First-principles data

crystal; space group; theory; bulk modulus [GPa]; lab value
PdIr4La6; I-42m; DFT (r2SCAN); 83; -
CoZrHf; Ima2; DFT (r2SCAN); 120; -
Al2AuSc3; P4/mmm; DFT (r2SCAN); 91; -
ZnCo2HfY; Imm2; DFT (r2SCAN); 117; -
ZrBi; P213; DFT (r2SCAN); 97; -
NbCoBa2O6; I4/mmm; r2SCAN+U; 147; -
C19H14N2; P-1; r2SCAN+rVV10; 12; -
La8Ge5Si; I-4; DFT (r2SCAN); 52; -
Al2Ga2Ba3; Immm; DFT (r2SCAN); 28; -
Pt3PdS8; R-3m; r2SCAN+rVV10; 47; -
AgBaF4; I4/mcm; DFT (r2SCAN); 56; -
Ir2NbTi3; Cmmm; DFT (r2SCAN); 208; -
ZnLaCa2; I4/mmm; DFT (r2SCAN); 28; -
AgF2; Pbcn; r2SCAN+rVV10; 43; -
Y2TiTaSi2; P-4m2; DFT (r2SCAN); 102; -
Sr3Fe2TeO9; P-3m1; r2SCAN+U; 151; -
CrCo2; Cmcm; DFT (r2SCAN); 143; -
Pd8Pt2Ga; C2/m; DFT (r2SCAN); 199; -
Al4Rh3Ni; P4/mmm; DFT (r2SCAN); 205; -
(NH4)2Mo4O13; P-1; r2SCAN+rVV10; 35; -
Zn5Ag4; I4/mmm; DFT (r2SCAN); 104; -
caesium bismuth bromide; P-3m1; r2SCAN+rVV10; 16; bulk modulus 12 GPa (powder, synchrotron XRD in diamond anvil cell)
Ca2ZrIr3; P63/mmc; DFT (r2SCAN); 137; -
Ti8N5; P-4m2; DFT (r2SCAN); 220; -